First-principles data

LiIn (Fd-3m) by DFT-r2SCAN => volume 20 Å³/atom; vs observed: volume 19.53 Å³/atom (diffraction)
BaPtCl6 (R-3m, rhombohedral) by r²SCAN+rVV10 => volume 25 Å³/atom
KTeI3 (P1, triclinic) by r²SCAN+rVV10 => volume 43 Å³/atom
TbRhIn (P-62m, hexagonal) by DFT-r2SCAN => volume 21 Å³/atom; vs observed: volume 21.02 Å³/atom (diffraction)
FeNi (P-3m1, trigonal) by DFT-r2SCAN => volume 11 Å³/atom; vs observed: FeNi (P4/mmm): volume 11.49 Å³/atom (diffraction)
TaO(PO4) (Cc, monoclinic) by DFT-r2SCAN => volume 13 Å³/atom; vs observed: TaO(PO4) (P21/c): volume 14.08 Å³/atom (diffraction)
Ba2AlTaO6 (R-3m, rhombohedral) by DFT-r2SCAN => volume 13 Å³/atom
PrCd11 (Pm-3m, cubic) by DFT-r2SCAN => volume 23 Å³/atom
AgZnGa6 (C2/m, monoclinic) by DFT-r2SCAN => volume 18 Å³/atom
DyCoGa5 (P4/mmm, tetragonal) by DFT-r2SCAN => volume 17 Å³/atom
Li7Nb8O24 (P1, triclinic) by DFT-r2SCAN => volume 11 Å³/atom
K2Li2ThO4 (C2/m) by DFT-r2SCAN => volume 15 Å³/atom